Simulation summary

Compound, Symmetry, System, Method, Computed band gap [eV], experiment
ordered NbW₀.₅Mo₀.₅, Cmmm, "(010) face, 4.5 Å film", PBE, 0.00, -
3R-molybdenum disulfide, R3m, "isolated sheet, 4 layers", LDA, 0.80, -
Cd₂ZnSe₂Te, P1, -, HSE06@PBE, 1.43, -
GaBAs₂, R3m, "(112̄0) face, 7.4 Å film", HSE03, 1.09, -
Cu (copper), Fm3̄m, "(111) face, 16.4 Å film", PW91, 0.00, "bulk Cu (Fm-3m): band gap = 0 eV (a metal, no gap)"
ordered In₀.₅Ga₀.₅S, R3m, "isolated sheet, 3 layers", HSE06, 2.03, -
InS (indium monosulfide), P6₃/mmc, "isolated sheet, 1 layer", PBE0@PBE, 3.36, "bulk InS (β, orthorhombic, Pnnm): band gap = 2.07 eV (indirect)"
ordered HgS₀.₅Se₀.₅, P3m1, "(112̄0) face, 8.7 Å film", HSE03, 1.44, -
beta-Ag2Te, P21/c, "(010) surface, 6.8 Å film", r²SCAN+D4, 0.99, bulk Ag2Te (P21/c): band gap = 0.06 eV (bulk)
GaAl2PAs2, I-4m2, "(100) surface, 6.0 Å film", HSE06@PBE, 0.94, -
tetragonal rutile tin dioxide, -, "(110) face, 13.5 Å film", HSE06@PBE, 2.30, "bulk SnO2 (rutile, P42/mnm): band gap = 3.5 eV"
zincblende boron phosphide, -, "(110) face, 9.6 Å film", HSE06, 1.23, "bulk BP (adamantine, F-43m): band gap = 2.0 eV (300 K)"